{"compound": "LuMoO4(11-1) slab", "space_group": "C2/c", "method": "DFT-r2SCAN", "surface energy [J/m2]": 1.2}
{"compound": "Zr3TiO8", "space_group": "I-42m", "method": "r2SCAN+rVV10", "density [g/cm³]": 5.66, "energy above competing phases [meV/atom]": 18, "cohesive energy [eV/atom]": 7.48}
{"compound": "Ti5Si3", "space_group": "P63/mcm", "method": "DFT-r2SCAN", "bulk modulus [GPa]": 148, "experiment": "bulk modulus 140 GPa (single crystal, Hill average of elastic constants measured by resonance)"}
{"compound": "half-Heusler ScPtSb", "method": "DFT-HSE06", "calculated least direct gap [eV]": 1.37, "density [g/cm³]": 9.44, "energy above competing phases [meV/atom]": -299}
{"compound": "LaGaTe2", "space_group": "P2_1/m", "method": "G0W0 from r2SCAN (with r2SCAN's spin-orbit coupling added)", "calculated least direct gap by G0W0 with spin-orbit coupling [eV]": 1.67, "calculated excess of the least direct gap over the band gap by G0W0 with spin-orbit coupling [eV]": 0.06}
{"compound": "weberite-type Sm3TaO7", "space_group": "C222_1", "method": "r2SCAN+rVV10", "volume [Å³/atom]": 14}
{"compound": "argyrodite Cu8SiS6", "method": "DFT-HSE06", "calculated least direct gap [eV]": 1.99, "experiment": "Cu8SiS6 (phase matching PDF 00-039-1198, Pmn21): band gap 1.84 eV (film, photoluminescence)"}
{"compound": "hexagonal RhB", "method": "DFT-r2SCAN", "phonon-limited resistivity at 300 K along the best direction in r2SCAN, with any correction for spin-orbit coupling [μΩ cm]": 5.75}
{"compound": "Ba3CdTa2O9", "space_group": "P-3m1", "method": "DFT-r2SCAN", "remark": "without LO-TO splitting", "highest zone-center phonon [cm-1]": 828}
{"compound": "3R-AgFeO2", "system": "gap: G0W0, wavelength: 248, period: 100, width: 30, height: 150", "method": "Meep, on r2SCAN+U with the gap of VASP's G0W0 from r2SCAN", "wire-grid extinction ratio at 248 nm [dB]": 35.5, "wire-grid transmittance at 248 nm [%]": 43}
{"compound": "delafossite CuFeO2", "space_group": "R-3m", "method": "r2SCAN+U", "strongest infrared line [cm⁻¹]": 345, "strength of the strongest infrared line [km/mol per formula unit]": 1986, "strength per volume of all the infrared lines [km/mol per Å³]": 57.35, "share of the strongest infrared line in the strength of all [%]": 76, "highest vibration at Γ, without the longitudinal shift [cm⁻¹]": 684, "experiment": "highest zone-centre phonon 692.3 cm⁻¹ (rhombohedral delafossite, single crystal, Raman spectroscopy)"}
{"compound": "CrPtAl", "space_group": "P63/mmc", "method": "DFT-r2SCAN", "shear modulus [GPa]": 62, "Young's modulus [GPa]": 166}
{"compound": "Mg3SeS2", "space_group": "P-3m1", "method": "DFT-HSE06", "calculated band gap [eV]": 2.9}
{"compound": "Pd4Au3", "space_group": "Immm", "system": "(015) surface", "method": "DFT-r2SCAN", "surface energy [J/m2]": 1.4}
{"compound": "SnSe2", "space_group": "Fdd2", "method": "DFT-HSE06", "calculated least direct gap [eV]": 2.43, "experiment": "SnSe2 (P-3m1): smallest direct gap 1.62 eV (optical measurement)"}
{"compound": "Ca3WO6", "space_group": "P21/c", "method": "DFT-r2SCAN", "lattice thermal conductivity in its best direction at 300 K by the Boltzmann equation in r2SCAN [W/(m K)]": 2.89}